We ran PBE on CuB6S3 [P-1] (no spin) and found that its density is 3.24 g/cm³ and its cohesive energy is 5.22 eV/atom.
We ran r²SCAN+rVV10 on Na<sub>3</sub>MnAgBi<sub>2</sub> [C2, no. 5] and found that its largest altermagnetic splitting is 0.23 eV, its mean altermagnetic splitting is 0.051 eV and its lead of the best altermagnetic order over the best other is 2.8 meV per magnetic atom.
When Tl2Fe4O7 [Cm] is calculated with r2SCAN, the volume is 15.1 Å³/atom.
We ran HSE06 on monoclinic lithium metaborate and found that its calculated band gap is 7.74 eV. Measurements on it find an optical gap of 7.56 eV (vacuum-UV transmission cutoff).
When LuPd<sub>2</sub>Al [P6<sub>3</sub>/mmc, no. 194] is calculated with r2SCAN, the density is 9.62 g/cm³, the energy above competing phases is 25 meV/atom, the cohesive energy is 4.97 eV/atom and the states at Fermi level is 0.51 per eV per atom.
When MnI2 [Ibam] is calculated with r²SCAN+rVV10, the net magnetic moment is 0.00 μB/atom.
When CsTlBa<sub>2</sub>I<sub>6</sub> [Pmn2<sub>1</sub>, no. 31] is calculated with PBE, the volume is 53.8 Å³/atom.
When Hf<sub>2</sub>ZrS [R3m, no. 160] is calculated with r2SCAN, the net magnetic moment is 0.00 μB/atom.